First-principles data

[LDA] Rb2PdCuF6 in No. 225: total magnetic moment per atom = 0.0 μB/atom
[r²SCAN+D3(BJ)] Li3InAl2Se6 in No. 82: cell volume per atom = 24 Å³/atom
[GFN1-xTB (tight binding)] WMoS4 in No. 187, uniaxial strain ε = -1% along [11-20] (remark: doubtful: it relaxed to a cell whose proportions differ from the given one's by over 8%): lowest zone-center optical phonon frequency (negative if imaginary) = 22.03 cm^-1
[SevenNet-0 (machine-learned potential)] Na2CuBi in No. 63: cell volume per atom = 26 Å³/atom
[PET-MAD-S 1.6 (machine-learned potential)] 9R-barium ruthenate, uniaxial strain ∥ [0001]: +1.6%, transverse dimensions constant (remark: without LO-TO splitting): ω_max(Γ) = 597 cm^-1; vs observed: unstrained BaRuO3 (9-layer polytype, R-3m): highest zone-centre phonon 625 cm⁻¹ (single crystal, 300 K, Raman scattering)
[r²SCAN+rVV10] MnBeZn2O4 in I-42m, -2.4% uniaxial strain along [110]: max. atomic spin moment ms = 4.148 μB, energy relative to the unstrained structure = 2.656 meV/atom, axial stress under uniaxial loading (tensile positive) = -3.362 GPa
[SCAN] ScPtCd in I4mm (remark: doubtful: it includes the strain energy of another functional's geometry): formation enthalpy = -1.0 eV atom⁻¹
[HSE06] Ba2HgAuAs2 in No. 187: calculated bandgap = 0.0 eV
[LDA] K3InI4 in No. 139, uniaxial strain ε = +3% along [100]: energy relative to the unstrained structure = 4.228 meV/atom, axial stress under uniaxial loading (tensile positive) = 1.068 GPa
[MACE-MPA-0 (machine-learned potential)] Ca2NiPtGa in No. 44: lowest zone-center optical phonon frequency (negative if imaginary) = 88.77 cm^-1
[GW (G₀W₀@HSE06)] ScCa2BiO6 in No. 146, +3.38% shear, axes [0001] and [11-20]: calculated direct gap Eg,dir = 4.830 eV
[HSE06] Y2Co3Al in No. 166: formation enthalpy = 0.0 eV atom⁻¹
[PBEsol] Ga4C2SSe in No. 82 (remark: doubtful: two programs disagree under PBEsol): cell volume per atom = 16 Å³/atom
[MACE-MPA-0 (machine-learned potential)] In4Al2P3Sb3 in No. 156, uniaxial strain ε = +1.6% along [11-20] (remark: without LO-TO splitting): ω_max(Γ) = 397 cm^-1
[PBEsol] 10H-zinc sulphide, +1.5% biaxial strain parallel to (11-20), zero out-of-plane strain (remark: without LO-TO splitting): ω_max(Γ) = 327 cm^-1; vs observed: unstrained ZnS (F-43m): highest zone-centre phonon 277.5 cm⁻¹ (16 K, Raman scattering)
[PBEsol] FeIr3 in No. 10: DOS near EF (about ±0.4 eV) = 1.029 states/eV per atom, VRH shear modulus G = 196.3 GPa, Hill Young's modulus EH = 487.8 GPa, max. atomic spin moment ms = 2.551 μB, Poisson's ratio (Hill) = 0.242, isotropic aggregate VP = 5.439 km/s
[r²SCAN+rVV10] Th3Se3H3IBr2 in No. 8: cell volume per atom = 25 Å³/atom
[HSE06] SrZn5 in No. 191, with the lattice vectors of SrPt5: lowest zone-center optical phonon frequency (negative if imaginary) = 88.70 cm^-1
[HSE06] AlNbO4 in I41md: calculated bandgap = 3.7 eV
[r²SCAN+D3(BJ)] hafnium tungstate in No. 164, (0001)-plane biaxial strain: +1.6% (remark: doubtful: it relaxed to a cell whose proportions differ from the given one's by over 8%; without LO-TO splitting): ω_max(Γ) = 1047 cm^-1
[PBE0] Cd2Zn2S3Te in No. 156, with the lattice vectors of Mg2Zn2S3Te: calculated direct gap Eg,dir = 1.190 eV
[optPBE-vdW] HfZr2TiO8 in No. 111, (100)-plane biaxial strain: -1%: cell volume per atom = 11 Å³/atom
[PBEsol] MgScCu2 in P63/mmc, on the lattice of MgLaCu2: ⟨dNN⟩ = 2.814 angstrom, mean distance between the scandium site and the 8 closest atoms = 2.988 angstrom
[r²SCAN] Cs2Be2Br5Cl in No. 8: mass per unit volume = 3.583 g/cm³, ⟨dNN⟩ = 2.450 angstrom, lattice parameter a = 11.87 angstrom, b-axis lattice constant = 9.466 angstrom, unit-cell edge length c = 5.935 angstrom, lattice angle β of the conventional cell = 92.29 °